Computed values

According to EAM (force field), Cu$_3$Al intermetallic (P6$_3$/mmc, hexagonal) (biaxial ε$_∥$ = -0.75%, (10$\bar{1}$0) plane) has a volume of 11.5 Å3/atom.
According to SevenNet-l3i5 (machine-learned potential), the hafnium silver silicide HfAgSi$_2$ (P4/nmm, tetragonal) has a bulk modulus B$_0$ of 122 GPa.
At the DFT (PBEsol) level, MgYAu2 (P63/mmc) shows a heat of formation of -0.79 eV per atom.
According to WC, a sheet of SnMgSSe (+2.25% biaxial strain in its plane) has a directional harmonic mean hole mass ⟨1/m$_h$*⟩⁻¹ of 1.233 m_e, an energy relative to the unstrained structure of 10.23 meV/atom and an average in-plane stress σ$_{2D}$ (+ tensile, − compressive) of 1.938 N/m.
At the DFT (PBEsol) level, Cr$_2$Co$_3$Sn$_2$ intermetallic (R3m, rhombohedral) shows a volume of 14.0 Å3/atom.
At the r2SCAN meta-GGA level, Gd3Pt2AuIn3 (P-62m) (remark: without LO-TO splitting) shows a top zone-centre optical mode of 155 cm^-1.
At the GAM level, the ruthenium cobalt nickel silicide RuCo$_2$NiSi$_2$ (P3m1, trigonal) shows a heat of formation of -0.73 eV per atom.
At the MACE-MPA-0 (machine-learned potential) level, Fe3Pd (Immm) shows a volume of 13.0 Å3/atom. In experiments on Fe3Pd (Pm-3m), the volume is 13.91 Å³/atom (diffraction).
According to DFT (PBEsol), CZGS (Ama2) has a volume of 18.5 Å3/atom.
According to HSE06 hybrid DFT, CdSiO$_3$ (P2$_1$/c, monoclinic) (+1% strain applied along the [010] axis) has a calculated E$_{gap}$ of 4.41 eV. Experimentally, unstrained CdSiO3 (P21/c) has a band gap of 5.1 eV (powder, 10 K, synchrotron UV-VUV luminescence excitation edge).
At the TASK level, La2Pt4InPb3 (P-4m2) (on the lattice of La2Pt4InSn3) shows a reflectivity R(λ = 589 nm) of 47.16 %, a n at 589 nm of 2.464, an extinction coefficient k at 589 nm of 2.579, a n at 193 nm of 1.621 and an extinction coefficient k at 193 nm of 1.886.
According to DFT (PBEsol), the copper tin antimonide CuSnSb (F$\bar{4}$3m, cubic) has a bulk modulus B$_0$ of 75 GPa.
At the DFT (PBEsol) level, the vanadium gold aluminum carbide V$_4$AuAlC$_2$ (P$\bar{6}$m2, hexagonal) shows a bulk modulus B$_0$ of 200 GPa.
At the DFT (PBEsol) level, the strontium chromium oxide Sr$_2$Cr$_2$O$_5$ (Pmmm, orthorhombic) (AFM, alternating (001) planes) shows a volume of 12.2 Å3/atom.
According to optB88-vdW, Ag$_5$Al$_2$ intermetallic (I4/mmm, tetragonal) (under an applied pressure of 5 GPa) has a volume of 16.2 Å3/atom.
According to mBEEF, the calcium silver gold phosphide Ca$_2$Ag$_7$AuP$_4$ (Pm, monoclinic) has a DOS within ~0.4 eV of E$_F$ of 0.148 states/eV per atom.